monoclinic MgTeO₄ in P2/c by r2SCAN → electronic permittivity by r2SCAN 3.53
hexagonal potassium oxide K₂O₂ in P6̄2m by r2SCAN, of the electrons alone, at long wavelengths → refractive index 1.568, birefringence 0.079
orthorhombic TaPt₂ intermetallic in Immm by PBEsol → resistivity at 300 K 12.2 μΩ cm
orthorhombic rubidium sodium silver oxide RbNa₂AgO₂ in Pnnm, temperature: 300 by Boltzmann equation in PET-MAD, on a structure that the potential relaxed and DFT didn't → share of the lattice thermal conductivity that is tunnelling between modes at 300 K by the Boltzmann equation in a learned potential 12 %, share of the heat-carrying phonons' scattering that is by four-phonon collisions at 300 K by the Boltzmann equation in a learned potential 16 %, free path beyond which half of the heat is carried at 300 K by the Boltzmann equation in a learned potential 6.8 nm
tetragonal LaPSeS₃ in I4₁cd by r2SCAN+rVV10 → volume 25.4 Å³/atom
orthorhombic potassium sodium indium phosphide K₂NaInP₂ in Ibam by DD-r2SCANH with spin-orbit coupling → calculated band gap 2.41 eV
Cs2Hg3Sn2S8 in P-1 by r2SCAN+rVV10 → static dielectric constant 11.1
LiBa2Cd2As3 in P63/mmc by r2SCAN+rVV10 → magnetic moment 0.00 μB/atom
hexagonal strontium aluminum phosphide SrAl₂P₂ in P6₃/mmc by r2SCAN+rVV10 → electron effective mass 0.38 m_e
tetragonal Tl₃Te₄Br in P4/mmm by r2SCAN+rVV10 → volume 34.8 Å³/atom
cubic YMgRh₄ intermetallic in F4̄3m by r2SCAN → magnetic moment 0.00 μB/atom
orthorhombic YRu₂SiC in Cmcm by PBEsol → calculated band gap 0.00 eV
rhombohedral LiTi₂SbO₆ in R3 by r2SCAN → calculated least direct gap 2.68 eV
monoclinic sodium gold telluride NaAuTe in P2₁/m by r2SCAN → volume 29.9 Å³/atom [measured: NaAuTe (P63/mmc): volume 25.54 Å³/atom (diffraction)]
triclinic tungsten rhenium selenide WRe₂Se₄ in P1̄ by r2SCAN, of the electrons alone, at long wavelengths → refractive index 3.364, birefringence 0.203
cubic La₄CTe₄ in P4̄3m by r2SCAN+rVV10 → magnetic moment 0.00 μB/atom